rhombohedral CaGeS₂ (space group R3̄m) was studied in DFT (PBEsol), where its cell volume per atom equals 21.1 Å^3/atom. Within DFT (LDA), Cs4GaVAs4 (space group I222) (-3.6% biaxial strain in the (010) plane, other dimensions held) is found to have a mean density of states in a window of roughly ±0.2 eV centred on E_F of 0.183 states/eV per atom and a maximum local spin moment of 0.000 μB. SiGe (space group Pmma) (+3.6% shear strain between [010] and [100]) was studied in MACE-MPA-0 (machine-learned potential), where its strain energy per atom equals 2.718 meV per atom and its σ_shear equals 1.111 GPa. rhombohedral VNbLi₂F₆ (space group R3) was studied in DFT (PBEsol) (remark: doubtful), where its m_e* equals 2.74 mₑ. tetragonal Hf₂SrPbO₆ (space group P4/mmm) was studied in DFT (PBE), where its calculated smallest direct gap equals 3.321 eV. monoclinic NbTaN₂ (space group Pm) was studied in DFT (PBE), where its unit cell dimension a equals 5.912 Å, its lattice constant b equals 2.891 Å, its c lattice constant equals 7.822 Å, its density ρ equals 11.45 g/cm3, its average nearest-neighbor distance equals 2.228 Å and its conventional-cell β equals 100.9 deg. HfNiSi (space group F-43m) (+0.75% uniaxial strain along [001]) was studied in PET-OMat-S (machine-learned potential) (remark: without LO-TO splitting), where its highest optical phonon frequency at Γ equals 307 cm-1. rhombohedral ZnK₄P₂ (space group R3̄m) (-0.5% isotropic strain within the (0001) plane) was studied in DFT (PBEsol), where its calculated smallest direct gap equals 1.085 eV. orthorhombic BiLa₂Sb₃ (space group Aem2) (biaxially strained by -3% in the (001) plane, cell otherwise fixed) was studied in DFT (PBEsol), where its avg. in-plane stress (+ = tension) equals -4.730 GPa. Within DFT (r2SCAN), orthorhombic Ti₃HfN₂ (space group Pmn2₁) (+2.4% isotropic strain within the (001) plane) is found to have a unit cell dimension a of 3.158 Å, a lattice constant b of 10.32 Å, a c lattice constant of 4.935 Å, a density ρ of 7.232 g/cm3, an average nearest-neighbor distance of 2.114 Å and a minimum first-shell distance around Ti of 2.077 Å. hexagonal Pd₄SiGe (space group P6̄m2) was studied in DFT (r2SCAN), where its cell volume per atom equals 14.5 Å^3/atom. Sc2ZrAs2S2 (space group Pmmm) (+3% biaxial strain in the (010) plane) was studied in SevenNet-l3i5 (machine-learned potential), where its strain energy per atom equals 21.05 meV per atom and its avg. in-plane stress (+ = tension) equals 4.898 GPa. Within DFT (PBE), CrNbO4 (space group Cmmm) is found to have an enthalpy of formation of -2.37 eV/atom. A freestanding sheet of ZrHfS₂Se₂ (biaxial strain ε_∥ = +3%) was studied in optB88-vdW (remark: doubtful), where its valence band maximum below the vacuum level equals 6.36 eV. Within DFT (PBEsol), hexagonal BiInSr (space group P6₃/mmc) is found to have a cell volume per atom of 32.3 Å^3/atom. rhombohedral Fe₂RuScO₆ (space group R3) was studied in DFT (PBEsol), where its cell volume per atom equals 10.4 Å^3/atom. tetragonal SnSrO₃ (space group I4/mcm) (cell parameters taken from SrTiO₃) was studied in PBE0, where its calculated E_g equals 5.70 eV. Experiment gives unstrained SnSrO3 (orthorhombic perovskite, Pnma) a band gap of 4.27 eV (indirect). Within HSE06@PBE, monoclinic Y₂La₂N₃F₃ (space group Pm) (+1.6% strain applied along the [001] axis) is found to have a calculated smallest direct gap of 3.445 eV. Within PBE+D3(BJ), alpha-SnO (-2.25% isotropic strain within the (001) plane) is found to have a strain component in the direction normal to (001) of 1.327 %. Within HSE06@PBE, hexagonal MoWS₂Se₂ (space group P6̄m2) (+0.5% strain applied along the [11̄00] axis) is found to have a calculated E_g of 0.96 eV. When MoWS2Se2 (alloy, P63/mmc) is measured, the optical gap is 1.74 eV (nanostructure, UV-Vis absorbance). tetragonal TiAl₂SrO₆ (space group P4/mmm) (cell parameters taken from SrAl₂HfO₆) was studied in DFT (PBEsol), where its m_e* equals 0.90 mₑ. monoclinic Al₂InScO₆ (space group Cm) was studied in MACE-MPA-0+D3(BJ) (machine-learned potential), where its G_H equals 73.01 GPa, its Young's modulus (Voigt–Reuss–Hill average) equals 189.7 GPa, its Voigt-Reuss-Hill Poisson ratio ν_VRH equals 0.299, its v_L (polycrystal) equals 7.592 km/s, its v_t (polycrystal) equals 4.066 km/s and its Debye temperature from elastic constants equals 596.4 K. orthorhombic NiNbSi₄ (space group F222) (at 8 gigapascals) was studied in SCAN, where its cell volume per atom equals 13.0 Å^3/atom. Within DFT (PBE), rhombohedral FeBiO₃ (space group R3c) (-1% isotropic strain within the (0001) plane) (remark: not the ground state) is found to have a net spin moment of 0.80 μ_B/atom. When FeBiO3 (perovskite) is measured, the saturation moment per atom is 0.01 μB (in a saturating field, 5 K, weak ferromagnetism of canted antiferromagnet, epitaxial film, SQUID magnetometry). Within DFT (LDA), cubic SnTiSrBaO₆ (space group F4̄3m) (biaxially strained by -4.5% in the (001) plane, cell otherwise fixed) is found to have a strain energy per atom of 82.57 meV per atom and an avg. in-plane stress (+ = tension) of -26.56 GPa. tetragonal KGe₂Br₅ (space group I4/mcm) was studied in DFT (PBEsol), where its Debye temperature from elastic constants equals 151.6 K. B20 RuGe was studied in HSE06@PBE, where its calculated E_g equals 0.31 eV. Measurements on RuGe (P213) find a band gap of 0.15 eV (B20 cubic, ceramic, electrical resistivity). tetragonal Ti₂BiLuO₆ (space group P4/mmm) was studied in DFT (LDA), where its mean density of states in a window of roughly ±0.2 eV centred on E_F equals 0.591 states/eV per atom. ZnCdTe2 (space group P-4m2) (+1.2% biaxial strain in the (001) plane) was studied in DFT (LDA), where its strain component in the direction normal to (001) equals -1.480 %. monoclinic ZrGeSi₂O₈ (space group C2/m) (at 8 gigapascals) was studied in GW (G0W0@PBE), where its calculated E_g equals 5.11 eV. monoclinic GaCoNb₂S₂ (space group Pm) was studied in PET-OMat-S (machine-learned potential) (remark: without LO-TO splitting), where its highest optical phonon frequency at Γ equals 400 cm-1. TaWC2 (space group P3m1) (-2.4% uniaxial strain along [1-100]) was studied in DFT (r2SCAN) (remark: doubtful), where its strain energy per atom equals 2.737 meV per atom.